Computed values

According to HISS, C3H5Br5NNb in Pna21 (on the lattice of C3H5Cl5NNb) has a calculated band gap of 2.94 eV.
According to HSE06+D3, cubic krypton (Kr) in Fm-3m (at 4 GPa) has a calculated band gap of 9.02 eV. Experiment gives Kr (solid, Fm-3m) at ambient pressure a band gap of 11.7 eV (from Wannier series limit, n=2 and 3 lines, optical exciton series).
At the GGA-PBEsol level, HfTa2NiSi4 in Pmm2 (at 3 GPa) shows a calculated band gap of 0.00 eV.
According to r²SCAN, tetragonal Mn<sub>2</sub>Rh<sub>5</sub>Cu in I4/mmm (remark: not the ground state) has a calculated band gap of 0.00 eV.
According to LDA, tetragonal BeZnO<sub>2</sub> in I-42d has a calculated band gap of 2.99 eV.
At the HSE06 level, trigonal lanthanum scandium oxide (LaScO<sub>3</sub>) in P3m1 shows a calculated band gap of 5.18 eV. Experiment gives LaScO3 (Pnma) a band gap of 6.0 eV (onset of optical conductivity).
At the GGA-PBEsol level, tetragonal tin ditelluride (SnTe<sub>2</sub>) in I4/mcm (on the lattice of PbTe2) shows a calculated band gap of 0.00 eV.
At the v2-sregTM level, cubic Nb<sub>6</sub>InSn in Pm-3 shows a calculated band gap of 0.00 eV.
At the GGA-PBEsol level, rhombohedral VB<sub>3</sub> in R-3m (+0.8% uniaxial strain along [1-100]) shows a calculated band gap of 0.00 eV.
According to HISS, orthorhombic FeCoPtAu<sub>5</sub> in Pmm2 has a calculated band gap of 0.00 eV.
At the r2SCAN+D3(BJ) level, orthorhombic InGaS<sub>3</sub> in Cmc2<sub>1</sub> (-1% uniaxial strain along [001]) shows a calculated band gap of 2.35 eV. As measured, unstrained InGaS3 (P61) has a band gap of 2.73 eV (imaging spectroscopic ellipsometry).
At the r²SCAN level, tetragonal CaScPb<sub>6</sub> in P4/mmm shows a calculated band gap of 0.00 eV.
At the optB88-vdW level, tetragonal trilead tetraoxide (Pb<sub>3</sub>O<sub>4</sub>) in P4<sub>2</sub>/mbc (-3.6% uniaxial strain along [110]) shows a calculated band gap of 1.06 eV. When unstrained Pb3O4 (red lead, P42/mbc) is measured, the band gap is 2.25 eV.
According to MS1, rhombohedral HfZr<sub>2</sub>S<sub>3</sub>Se<sub>3</sub> in R3 (-0.5% uniaxial strain along [11-20]) has a calculated band gap of 0.88 eV.
According to r2SCAN+SOC, rhombohedral cadmium monosulfide (CdS) in R3m (at 3 GPa) has a calculated band gap of 1.69 eV. In the lab, CdS (wurtzite, zincblende) at ambient pressure shows a band gap of 2.42 eV (300 K, direct).
According to HSE06, hexagonal AgZn<sub>5</sub> in P-62m has a calculated band gap of 0.00 eV.
According to HSE06, Si4CSn3 in Pmm2 (+2% biaxial strain in the (001) plane) has a calculated band gap of 0.00 eV.
At the HSE06 level, hexagonal Na<sub>3</sub>Ba<sub>3</sub>As<sub>2</sub>Bi in P-62m (at 3 GPa) shows a calculated band gap of 1.36 eV.
According to rMS-RPBEl, tetragonal Ge<sub>2</sub>SnS<sub>2</sub>Te in I4/mmm has a calculated band gap of 0.00 eV.
According to HSE06+D3(BJ), monoclinic Zr<sub>3</sub>S<sub>3</sub>Se<sub>2</sub>Te in Cm has a calculated band gap of 0.53 eV.
At the PBE0 level, BiPSe3 in P21/m shows a calculated band gap of 1.19 eV.
At the GGA-PBEsol level, orthorhombic Ru<sub>2</sub>Ir<sub>3</sub>Co in Amm2 (-2% uniaxial strain along [100]) shows a calculated band gap of 0.00 eV.
According to HSE06, rhombohedral Lu<sub>4</sub>Co<sub>2</sub>NiZn in R-3m has a calculated band gap of 0.00 eV.
At the HSE06+D3 level, trigonal Zr<sub>2</sub>Pt<sub>3</sub>S<sub>5</sub>Se<sub>5</sub> in P3m1 shows a calculated band gap of 0.60 eV.
At the LDA level, tetragonal Cu<sub>2</sub>YMnSe<sub>4</sub> in I-42m shows a calculated band gap of 0.00 eV.
At the AM05 level, tetragonal CsRbIrCl<sub>4</sub>Br<sub>2</sub> in I-4m2 shows a calculated band gap of 0.00 eV.
At the B3LYP level, triclinic ordered In<sub>0.5</sub>Al<sub>0.25</sub>Ga<sub>0.25</sub>P<sub>0.5</sub>As<sub>0.5</sub> in P1 shows a calculated band gap of 1.64 eV.
According to HSE06+D3(BJ), C2Cl6Br5SeTa in Cmc21 has a calculated band gap of 2.85 eV.
At the r2SCAN+D3(BJ) level, CH3N3O2S in P-1 shows a calculated band gap of 4.51 eV.
At the r²SCAN level, tetragonal ordered Ba<sub>3</sub>Si<sub>0.5</sub>Ge<sub>0.5</sub>O in I-42m (+3% uniaxial strain along [110]) shows a calculated band gap of 0.17 eV.
At the HSE06 level, monoclinic MoMnCl<sub>5</sub> in C2/c shows a calculated band gap of 2.63 eV.
At the GGA-PBEsol level, monoclinic Ga<sub>3</sub>In<sub>3</sub>P<sub>2</sub>Sb<sub>4</sub> in Cm (-1.5% biaxial strain in the (001) plane) shows a calculated band gap of 0.00 eV.